Calculated properties

formula  symmetry  experimental value  method  volume [Å³ per atom]
K3GaBr4  Pm-3m, cubic  -  r²SCAN+rVV10  33.6
Al4Sb2O9  Pbam, orthorhombic  -  r²SCAN  11.7
CaMg2As2  P-3m1, trigonal  volume 23.26 Å³/atom (diffraction)  r²SCAN+rVV10  23.1
Cs2Cd(SeO3)2  R-3m, rhombohedral  volume 18.52 Å³/atom (298 K, diffraction)  HSE  19.1
Ni3P-type Ta3Ge  -  -  r²SCAN+rVV10  17.1
Li2IrPd  R-3m, rhombohedral  -  r²SCAN  13.4
Ba2YPO6  Fm-3m  -  r²SCAN+rVV10  12.8
KCu3S2  P-6m2  KCu3S2 (C2/m): volume 18.23 Å³/atom (diffraction)  HSE  20.0
HfRhSb  P63mc, hexagonal  -  r²SCAN  19.6
alpha-manganese tetrafluoride  -  -  r²SCAN+U  12.1
In2TeBr  R-3m, rhombohedral  -  r²SCAN+rVV10  31.6
BaPtSn2Bi  I4mm, tetragonal  -  DFT-LDA  27.1
NbI2Cl3  Pmmn, orthorhombic  -  r²SCAN+rVV10  36.4
CuInAl4S8  R3m, rhombohedral  -  r²SCAN+rVV10  18.3
Th3O4Br4  C2/m, monoclinic  -  r²SCAN  25.4
AuNbS2  P63/mmc  -  GGA-PBEsol  18.1
Cs2NiAs2  Cmcm  -  r²SCAN+rVV10  32.0
ZnMoO4  I41md  ZnMoO4 (P-1): volume 14.27 Å³/atom (diffraction)  r²SCAN  11.1
KTlCl2  P4/mmm  -  optB86b-vdW  27.0
Na2AgAuF4  P2/m, monoclinic  -  r²SCAN  14.9
lanthanum arsenate  I41/a, tetragonal  -  r²SCAN  13.3
TcBe3  Pm-3m, cubic  -  GGA-PBE  9.6
LaMg2I7  Cmcm  -  HSE06+D3  34.7
PaPtP  P63/mmc, hexagonal  -  GGA-PBE  19.2
TiNbO4(OH)  Pnma, orthorhombic  -  r²SCAN  12.9
lead metastannate  R3c, rhombohedral  PbSnO3 (Fd-3m): volume 15.39 Å³/atom (diffraction)  GGA-PBE  14.2
Ca4HF7  Pm, monoclinic  -  r²SCAN  12.1
Ba2NF  P-3m1, trigonal  -  r²SCAN+rVV10  21.8
cubic Laves phase ScAl2  -  -  r²SCAN  17.9
MoNiZn  F-43m, cubic  -  r²SCAN  14.5
Cd3(BO3)2  Pnnm  volume 11.70 Å³/atom (290 K, diffraction)  r²SCAN  11.8
selenium(IV) oxide  P212121, orthorhombic  SeO2 (P42/mbc): volume 14.58 Å³/atom (139 K, diffraction)  r²SCAN  15.2